DFT results

Crystal & Symmetry & Case & Theory & Result & experiment \\
\hline
cubic Ba$_2$IrPtS$_6$ & #225 & - & MACE-MPA-0 (machine-learned potential) & formation energy -0.7 eV per atom & - \\
orthorhombic V$_5$Ir & #65 & at p = 8 GPa & DFT (PBEsol) & reflectance at 589 nm 62.66 %; refractive index at 193 nm 1.040 & - \\
monoclinic C$_6$H$_{10}$Se$_6$ & #5 & at p = 6 GPa & rVV10 & volume 12 Å³ per atom & - \\
C16H8S3 & P212121 & - & SevenNet-l3i5+D3(BJ) (machine-learned potential) & volume 11 Å³ per atom & volume 11.37 Å³/atom (173 K, diffraction) \\